Simulation summary

According to r2SCAN+rVV10, cubic intermetallic LiRhZnSn (space group F-43m) has a volume of 15.0 Å³/atom.
At the r2SCAN+rVV10 level, BaAl2Si4S12 (space group P4/mcc) shows a volume of 26.3 Å³/atom.
At the r2SCAN+rVV10 level, rhombohedral dicesium sulfide (space group R-3m) shows a volume of 56.4 Å³/atom. Experimentally, Cs2S (Pnma) has a volume of 39.93 Å³/atom (diffraction).
According to r2SCAN, trigonal intermetallic MoZn2Al5 (space group P3) has a volume of 15.0 Å³/atom.
At the r2SCANh level, monoclinic Cd2Zn2PS2Br (space group P21) shows a volume of 24.1 Å³/atom.
At the r2SCAN level, trigonal Y12O12(CN2)4TeSe (space group P-3m1) shows a volume of 15.0 Å³/atom.
According to r2SCAN, Mo3GaSi5 (space group Fmm2) has a volume of 13.7 Å³/atom.
According to r2SCAN+rVV10, LaPtN (space group I4/mmm) has a volume of 18.3 Å³/atom.
According to r2SCAN, tetragonal intermetallic MnFe6Co4Al (space group P4/nmm) has a volume of 11.5 Å³/atom.
According to r2SCAN+rVV10, monoclinic Cs2Sc3O2N2 (space group P21/m) has a volume of 28.7 Å³/atom.
At the r2SCAN level, hexagonal barium beryllium zinc silicide (Ba3Be2ZnSi3) (space group P-62m) shows a volume of 25.0 Å³/atom.
At the r2SCAN level, ReCo3Al4 (space group R-3m) shows a volume of 12.1 Å³/atom.
According to r2SCAN+rVV10, SrCaTeSe (space group Pnma) has a volume of 31.3 Å³/atom.
At the r2SCAN level, rhombohedral LiZrTiTaC2S2 (space group R3m) shows a volume of 13.6 Å³/atom.
According to r2SCAN, cubic intermetallic ScMg3 (space group I-43m) has a volume of 23.3 Å³/atom.
At the r2SCAN+rVV10 level, orthorhombic gallium aluminum oxide (Ga3AlO6) (space group Pna21) shows a volume of 9.8 Å³/atom.
According to r2SCAN, parakeldyshite (Na2ZrSi2O7) (space group P-1) has a volume of 12.4 Å³/atom. As measured, it has a volume of 12.61 Å³/atom (diffraction).
According to r2SCAN, tetragonal hafnium titanium nitride (HfTiN2) (space group P4/mmm) has a volume of 10.7 Å³/atom.
According to BEEF-vdW, Tm2ZrNi2 (space group P-1) has a volume of 20.5 Å³/atom.
According to r2SCAN, tetragonal intermetallic Pd2Cu10AgAu11 (space group P4mm) has a volume of 14.8 Å³/atom.
According to r2SCAN, rhombohedral intermetallic Sc3WRu4 (space group R-3m) has a volume of 15.8 Å³/atom.
At the r2SCAN level, tetragonal Ga3Zr8Si5Te8 (space group P-4m2) shows a volume of 26.9 Å³/atom.
At the r2SCAN+U level, Lu2Co(SO4)2(TeO3)2 (space group P-1) shows a volume of 14.2 Å³/atom.
According to r2SCAN, cubic intermetallic Ni24Ru3OsZn4 (space group Pm-3m) has a volume of 11.3 Å³/atom.